Simulation summary

At the PBE level, LaAuSi (lanthanum gold silicide) (space group P6_3/mmc) shows a calculated band gap of 0.00 eV.
According to r2SCAN, Zn2GaAl3O8 (zinc gallium aluminum oxide) (space group R-3m) has a net magnetic moment μ of 0.00 μB/atom.
At the r2SCAN level, P4O6 (space group I-43m) shows an E_f of -1.58 eV/atom. In experiments on P4O6 (P21/m), the formation enthalpy is -1600 kJ/mol, or -1.7 eV/atom (bomb combustion calorimetry).
According to PBE, Y2Fe (space group I4/mcm) (no spin) has a volume of 23.3 A^3/atom.
According to r²SCAN+rVV10, Li3AgRe4O8F16 (space group P1) has an E_f of -2.31 eV/atom.
At the r²SCAN+rVV10 level, Sr3SnSe4 (strontium tin selenide) (space group R-3m) shows a calculated band gap of 1.77 eV.
According to optB86b-vdW, InSnF3 (space group P4/nmm) has a volume of 19.4 A^3/atom.
At the r2SCAN level, NaNbO2 (sodium niobium oxide) (space group P6_3/mmc) shows a theoretical density of 5.64 g/cm^3, a decomposition energy ΔEd (compound minus competing phases) of -88 meV atom⁻¹ and an atomization energy per atom of 5.76 eV/atom.
At the r²SCAN+rVV10, averaged at 300 K level, Tl2InGaF6 (thallium indium gallium fluoride) (space group Fm-3m) shows a ⟨mh*⟩ of 3.82 m_e.
According to r²SCAN+rVV10, TlInCl4 (thallium indium chloride) (space group I-42m) has a calculated band gap of 3.54 eV.
At the r2SCAN level, YAcSe2 (yttrium actinium selenide) (space group R-3m) shows a calculated band gap of 0.00 eV.
At the r²SCAN+rVV10, averaged at 300 K level, Tl2TeCl6 (space group Fm-3m) shows a ⟨mh*⟩ of 2.85 m_e.
At the LDA level, rock salt HfN (space group Fm-3m) (compare: structure) shows a V0 (LDA) of 11.15 A^3/atom and a LDA-calculated formation enthalpy ΔHf at 0 K of -2.106 eV/atom. When HfN (Fm-3m) is measured, the volume is 11.53 Å³/atom (diffraction) and the formation enthalpy is -374 kJ/mol, or -1.938 eV/atom (298 K).
According to r2SCAN, LaEuRu6B4 (space group Pmmm) (remark: the magnetic order is undecided) has a net magnetic moment μ of 0.45 μB/atom.
According to r2SCAN, Ba2YAlPo5 (space group Cmc2_1) has an E_f of -1.34 eV/atom.
At the r²SCAN+rVV10 level, the (11-20) surface of BiTeI (space group P3m1) shows an E_surf of 0.47 J/m^2.
At the DFT code (PBEsol) level, ZrO2: monoclinic ZrO2 with 1 C and 2 Y added, and 2 Zr removed, structure d99a09 shows an energy change from the start of -0.97 eV.
At the PBEsol level, CN bound to the −2.3%-strained (111) surface of silicon shows an E_graft of 0.105 eV per site.
According to r2SCAN, the Re-Rh-Pt compound ReRh2Pt (space group Pmma) has an E_f of -0.13 eV/atom.
According to r2SCAN, SrNi2Si2 (strontium nickel silicide) (space group I4/mmm) has an E_f of -0.56 eV/atom.
According to r2SCAN, Pd6InPo2 (space group P4mm) has a net magnetic moment μ of 0.00 μB/atom.
At the r2SCAN level, monazite-(Nd) (NdPO4) shows an E_f of -3.26 eV/atom. Experimentally, it has a formation enthalpy of -1965 kJ/mol, or -3.394 eV/atom (monazite, powder, 298.15 K, high temperature drop solution calorimetry).
At the r2SCAN level, B4 MgSe shows a net magnetic moment μ of 0.00 μB/atom.
According to our DFT code and PySCF (periodic CASCI), Mo³⁺:Cs2NaInBr6 has an energy of the ²E state of 1.133 eV, a vertical ⁴A_2 → ⁴T_2 transition energy of 2.260 eV, a ΔE_Stokes of ⁴T_2 of 0.507 eV and an emitted photon energy of 1.133 eV.
At the r²SCAN+rVV10 level, CsRb2BN2 (space group P63/mmc) shows a volume of 24.9 A^3/atom.
According to PBE, YRu2 (space group Fd-3m) has a net magnetic moment μ of 0.00 μB/atom.
According to PBE, a (1 0 0)-oriented surface of K-Ba-Pt compound KBaPt4 (space group F-43m) has an E_surf of 0.92 J/m^2.
At the DFT code (PBEsol) level, SiO2: α-quartz with 1 O and 1 P added, and 1 Si removed, in charge state +1, structure 507d50 shows an energy change from the start of -0.10 eV.
At the RPBE level, a (1 1 2)-oriented surface of Sm-Pt-Ag-Sn compound SmPtAgSn2 (space group P4/nmm) shows a RPBE adsorption energy of C of 3.46 eV, a CH3 adsorption energy using the revised PBE functional of Hammer, Hansen and Nørskov of 0.78 eV and a RPBE-calculated ΔE_ads(C) − ΔE_ads(CH3) of 2.68 eV.
At the r²SCAN+rVV10 level, TlSbO3 (space group P-31m) shows a volume of 22.8 A^3/atom. As measured, TlSbO3 (P6322) has a volume of 17.40 Å³/atom (diffraction).
At the r2SCAN level, the (201) surface of PtGa (space group P213) shows an E_surf of 1.34 J/m^2.
At the r²SCAN+rVV10 level, Gd2SnI2 (gadolinium tin iodide) (space group P-3m1) shows an E_f of -1.28 eV/atom.